Computed values

Q: What does r2SCAN give for Ag3 Pd4 (#71)?
A: The calculated energy gap is 0.00 eV.

Q: What does r2SCAN+rVV10 give for the (101) facet of Ag(C5H5N)(SCN) (#19) (atoms: as cut)?
A: The semilocal ionization energy is 5.09 eV and the electron affinity (semilocal DFT) is 2.52 eV.

Task: estimate the r2SCAN result for Hf2Mn3Ni (R-3m).
Answer: ΔEf -0.26 eV atom⁻¹

Q: What does r2SCAN+D4 give for As2 O3 (#4) (remark: without LO-TO splitting)?
A: The highest Γ-point phonon frequency is 833 1/cm.
In the lab, As2 O3 (P21/c) shows a highest zone-centre phonon of 814 cm⁻¹ (Raman).

Q: What does r2SCAN give for Bi1 Ca1 O6 Sr1 Y1 (#2)?
A: The calculated density is 6.04 g/cm^3, the energy relative to competing phases is 3 meV/atom and the crystal binding energy relative to isolated atoms is 5.40 eV atom⁻¹.

Q: What does r2SCAN+rVV10 give for NiGa11Se30 (P1)?
A: The maximum local moment m_max is 1.42 μ_B, the magnetic polarization J is 0.00 T and the lowest energy among non-FM spin configurations, referenced to FM is -5 meV per magnetic atom.

Task: estimate the r2SCAN result for the (001) facet of Ba1 Cu9 Sn4 (#140).
Answer: surface energy 0.82 J/m²

Q: What does r2SCAN+rVV10 give for Al1 F7 Mg1 Na2 (#74)?
A: The volume is 11.5 Å³/atom.
As measured, it has a volume of 11.67 Å³/atom (133 K, diffraction).

Task: estimate the r2SCAN result for the (112) facet of ordered Ge0.5Si0.5Se2 (#82).
Answer: surface energy 0.49 J/m²

Q: What does r2SCAN give for the (110) surface of Ba8Sr8HfTi15O48 (I4mm)?
A: The surface energy is 1.17 J/m².

Task: estimate the r2SCAN result for okayamalite (Ca2SiB2O7).
Answer: ion-clamped dielectric constant (r²SCAN) 2.99

Q: What does r2SCAN give for the (20-3) facet of Cu1 Na2 Se4 Ta1 (#15) (remark: perhaps lowered by a distortion)?
A: The surface energy is 0.12 J/m².